{"formula": "lanthanum aluminum titanium oxide LaAlTiO₅", "sg": "C2/c, No. 15", "case": "biaxial ε∥ = +1.5%, (001) plane", "xc": "GGA-PBEsol", "E(ε) − E(0) [meV atom⁻¹]": 3.986, "average in-plane stress (tensile positive) [GPa]": 3.630}
{"formula": "scandium iron carbide ScFeC₂", "sg": "Amm2, No. 38", "case": "biaxial ε∥ = +0.8%, (001) plane", "xc": "HISS", "computed band gap Eg [eV]": 0.00}
{"formula": "NaAu₃GeTe₄", "sg": "P4̄3m, No. 215", "xc": "r²SCAN", "E_f [eV/atom]": -0.02}
{"formula": "NaSbSe₂", "sg": "C2/c, No. 15", "xc": "GGA-PBEsol", "average distance from the Se site to its 6 nearest neighbors [Å]": 2.955}
{"formula": "cadmium zinc telluride CdZnTe₂", "sg": "Pna2₁, No. 33", "xc": "r²SCAN", "hole eff. mass (directional harmonic avg.) [m0]": 0.265}
{"formula": "iron carbide Fe₃C", "sg": "R3̄c, No. 167", "case": "parallel spin configuration", "xc": "r²SCAN", "DOS within ~0.2 eV of EF [states/eV per atom]": 0.501, "DOS spin polarization near EF [%]": -51.81, "largest on-site spin moment [μ_B]": 2.461}
{"formula": "HgIn4As4Te", "sg": "R3m", "xc": "SOGGA", "E_f [eV/atom]": -0.13}
{"formula": "OsTlBr6", "sg": "R-3m", "xc": "r2SCANh", "magnetization M [Bohr magnetons per atom]": 0.00}
{"formula": "AlB2-type ZrB₂", "case": "uniaxially strained by -1% along [11̄00]", "measured": "unstrained ZrB2 (P6/mmm): volume = 10.18 Å³/atom (diffraction)", "xc": "GGA-PBEsol", "average volume per atom [Å3/atom]": 10.0}
{"formula": "mercury tin arsenide HgSnAs₂", "sg": "Pmm2, No. 25", "xc": "SevenNet-0 (machine-learned potential)", "average volume per atom [Å3/atom]": 30.1}
{"formula": "indium gallium arsenide InGa₆As₇", "sg": "R3m, No. 160", "case": "biaxial ε∥ = -2.4%, (0001) plane", "xc": "r²SCAN", "computed band gap Eg [eV]": 0.51}
{"formula": "magnesium zinc sulfide Mg₂Zn₃S₅", "sg": "Imm2, No. 44", "case": "uniaxially strained by -0.5% along [010]", "xc": "GGA-PBEsol", "hole eff. mass (directional harmonic avg.) [m0]": 0.505, "E(ε) − E(0) [meV atom⁻¹]": 0.128, "uniaxial stress (tension positive) [GPa]": -0.358}